Simulation summary

When hexagonal ZnS (starting prototype: wurtzite) is calculated with DFT-r2SCAN, the cell volume per atom is 19.6 Å3/atom. Experiment gives it a volume of 19.81 Å³/atom (diffraction).
We ran DFT (LDA) on LiCuO (Cmcm) and found that its cell volume per atom is 11.9 Å3/atom. In experiments on LiCuO (I4/mmm), the volume is 11.50 Å³/atom (diffraction).
We ran DFT-r2SCAN on Ti3MoSi4 (Pmmm) and found that its E_form is -0.42 eV atom⁻¹.
We ran PET-OMat-S (machine-learned potential) on ordered Ta0.6Nb0.4C (C2/m) and found that its cell volume per atom is 11.3 Å3/atom.